Simulation summary

- monoclinic FeCo2Cl7 in C2/m: r2SCAN+U (remark: the magnetic order is undecided) net moment 0.10 μB/atom
- tetragonal Eu3Ca2Br4F6 in I4mm: r2SCAN+rVV10 (remark: the magnetic order is undecided) largest atomic moment 6.76 μB, magnetisation 0.85 T, lead of parallel spins over the best other order 0.0 meV per magnetic atom
- ZnNiO2 in R-3m: r2SCAN+U net moment 0.00 μB/atom
- cotunnite-type zirconium(IV) oxide, compare: structure: PBEsol volume in PBEsol 9.94 Å³ per atom, formation energy in PBEsol -3.454 eV per atom; vs experiment: ZrO2 (P21/c): volume 11.72 Å³/atom (diffraction); ZrO2 (phase not stated): formation enthalpy -1100 kJ/mol (298 K)
- rhombohedral RuCoCl6 in R-3: r2SCAN+U volume 21.1 Å³/atom
- monoclinic BiAuSb in C2: r2SCAN density 10.01 g/cm³, energy above competing phases 28 meV/atom, cohesive energy 2.75 eV/atom, states at Fermi level 0.32 per eV per atom
- tetragonal CuAgF3 in I4/mcm: r2SCAN largest atomic moment 0.73 μB, magnetisation 0.00 T, lead of parallel spins over the best other order -49 meV per magnetic atom
- trigonal AlEu2H6Cl in P-3m1: r2SCAN (remark: the magnetic order is undecided) net moment 1.40 μB/atom
- monoclinic Ta2Hf3Fe2O13 in C2/m: PBE energy of formation -2.65 eV/atom
- monoclinic PtSiS in Pc: r2SCAN energy of formation -0.81 eV/atom
- monoclinic Zr2HfI6 in P21/m: r2SCAN+rVV10 density 6.39 g/cm³, energy above competing phases 20 meV/atom, cohesive energy 4.02 eV/atom
- Ra2BaMoO6 in I4/m: HSE06 calculated band gap 3.35 eV
- cubic BeNiSi in F-43m: PBE volume 12.0 Å³/atom
- Ba3Hf2ZrO9 in P4/mmm: HSE06 energy of formation -3.45 eV/atom
- hexagonal MnTaGe in P-62m, double counting: fixed, kelvin: 600: PBEsol+DMFT at 600 K with a fixed double counting magnetic ions' share of the states at the poorer edge of the gap by DMFT, taken as 0 if there is no gap or a wide band sets it 0.0 %, mean lasting moment of the Mn atoms by DMFT 1.8 μB
- trigonal WCrF6 in P312: r2SCAN+U energy of formation -2.76 eV/atom